First-principles data

wurtzite CdSe in #186, +1% [0001] uniaxial strain
functional: PET-OMAD-S+D3(BJ) (machine-learned potential)
remark: without LO-TO splitting
highest zone-center phonon frequency: 193 cm-1

Li<sub>2</sub>Pb<sub>2</sub>Mg<sub>2</sub>O<sub>5</sub> in #164
functional: PBE+D3(BJ)
theoretical band gap: 0.23 eV

B3 HfN
functional: RPBE
longitudinal speed of sound in a polycrystal: 5.336 km/s
transverse speed of sound in a polycrystal: 2.812 km/s
elastic Debye temperature: 378.9 K
experimental value: HfN (NaCl type, Fm-3m): Debye temperature 291 K (298 K, diffraction, X-ray Debye-Waller factors)

GeHfO<sub>2</sub>S in #123
functional: SevenNet-0 (machine-learned potential)
volume: 16.7 Å³/atom

rhombohedral LaAlO<sub>3</sub>
functional: DFT-PBEsol
remark: doubtful: it includes the strain energy of another functional's geometry
formation energy: -3.41 eV/atom
experimental value: formation enthalpy -3588 kJ/mol for La2Al2O6 (298 K)

ordered Sr<sub>0.5</sub>Ca<sub>0.5</sub>ZrO<sub>3</sub> in #123
functional: HSE06@PBE
theoretical band gap: 5.19 eV

Ta2WPtSi4 in Pm, +1.5% uniaxial strain along [010]
functional: DFT-PBE
longest distance from W to its first shell of neighbours: 2.627 Å
mean transverse strain: -0.711 %

CrSi2-type WAl2 in P6222
functional: DFT-PBEsol
volume: 15.1 Å³/atom

Na<sub>6</sub>S<sub>5</sub>O in #143, +1% [1-100] uniaxial strain
functional: DFT-PBEsol
mean transverse strain: -0.276 %

ThAu<sub>2</sub>Al<sub>2</sub> in #129, -1.5% biaxial strain parallel to (110)
functional: DFT-PBEsol
lowest optical phonon at the zone centre (negative if imaginary): 47.64 cm⁻¹

ordered Mg<sub>0.5</sub>Cd<sub>0.5</sub>PbO<sub>2</sub> in #6, +1.8% shear, axes [001] and [010]
functional: MACE-MPA-0+D3(BJ) (machine-learned potential)
energy relative to the unstrained cell: 0.083 meV/atom
shear stress: 0.080 GPa

Cd3MgSe4 in Cmmm
functional: DFT-PBEsol
theoretical band gap: 0.00 eV

Rb<sub>2</sub>SBr<sub>3</sub>I<sub>3</sub> in #160
functional: DFT (LDA)
hole mass (harmonic mean over directions): 0.722 m_e

ScInAl2O6 in R3, +2% biaxial strain in the (11-20) plane
functional: MACE-MPA-0 (machine-learned potential)
remark: without LO-TO splitting
highest zone-center phonon frequency: 646 cm-1

Hf<sub>3</sub>Ni<sub>2</sub>Si<sub>3</sub> in #63, ε<sub>biax</sub> = +3.6% in the (100) plane, all other strains zero
functional: PET-MAD-S 1.6 (machine-learned potential)
energy relative to the unstrained cell: 37.43 meV/atom
mean in-plane stress, positive in tension: 10.34 GPa

ordered Hg<sub>0.5</sub>Cd<sub>0.5</sub>Se in #186
functional: DFT-HSE06
theoretical band gap: 0.60 eV

hcp Pd in P63/mmc
functional: MACE-MPA-0 (machine-learned potential)
volume: 15.6 Å³/atom
experimental value: Pd (Fm-3m): volume 14.75 Å³/atom (diffraction)

zinc-blende InP in #216, +3% biaxial strain parallel to (001)
functional: RPBE
volume: 28.0 Å³/atom
experimental value: unstrained InP (F-43m): volume 25.03 Å³/atom (diffraction)

GaAlNSb in Pmm2
functional: DFT-PBEsol
volume: 18.2 Å³/atom

ordered Cd<sub>0.5</sub>Zn<sub>0.5</sub>Te in #164
functional: rev-vdW-DF2
lattice constant a: 4.459 Å
lattice constant c: 14.45 Å
density: 5.779 g/cm³
mean distance to the nearest neighbour: 2.767 Å

Pb<sub>4</sub>As in #139, +3% shear, axes [100] and [001]
functional: DFT-PBE
density of states within about 0.2 eV of the Fermi level: 0.491 states/eV per atom
energy relative to the unstrained cell: 1.503 meV/atom
shear stress: 0.490 GPa

ordered Hg<sub>0.5</sub>Zn<sub>0.5</sub>S in #8, -0.75% biaxial strain parallel to (010)
functional: PBE0@PBE
theoretical smallest direct gap: 2.191 eV

Cd<sub>3</sub>SnS<sub>2</sub>Se<sub>2</sub> in #156
functional: LDA (VWN)
theoretical band gap: 0.67 eV

ordered Mg<sub>7</sub>Al<sub>0.5</sub>Ga<sub>0.5</sub> in #38, +3% shear, axes [100] and [001]
functional: DFT-PBEsol
remark: doubtful
energy relative to the unstrained cell: 0.730 meV/atom

Sc4YN5 in R-3m
functional: DFT-PBE
remark: doubtful: it includes the strain energy of another functional's geometry
formation energy: -1.89 eV/atom

ordered In<sub>0.5</sub>Al<sub>0.5</sub>As<sub>0.5</sub>P<sub>0.5</sub> in #25
functional: GW (G₀W₀@PBE)
theoretical smallest direct gap: 1.504 eV

Ba<sub>2</sub>TiSnO<sub>6</sub> in #25, +2% biaxial strain parallel to (001)
functional: rigid-ion Morse (force field)
remark: doubtful
volume: 13.7 Å³/atom

ordered In<sub>0.5</sub>Ga<sub>0.5</sub>Sb in #156, +2% biaxial strain parallel to (0001)
functional: r2SCAN+rVV10
theoretical band gap: 0.00 eV
experimental value: unstrained In0.5Ga0.5Sb (alloy, F-43m): band gap 0.34 eV

TiSiO<sub>4</sub> in #30
functional: SevenNet-l3i5 (machine-learned potential)
volume: 9.1 Å³/atom

Ca<sub>2</sub>NiMoSb<sub>4</sub> in #115, external pressure of 6 GPa
functional: revTPSS
theoretical band gap: 0.00 eV

In<sub>2</sub>CS in #156, +2% biaxial strain parallel to (0001)
functional: DFT-PBE
energy relative to the unstrained cell: 8.093 meV/atom
mean in-plane stress, positive in tension: 3.007 GPa

TaNbO<sub>5</sub> in #10, ε<sub>biax</sub> = +1% in the (100) plane, all other strains zero
functional: DFT-PBEsol
remark: doubtful
mean electron effective mass: 0.65 m_e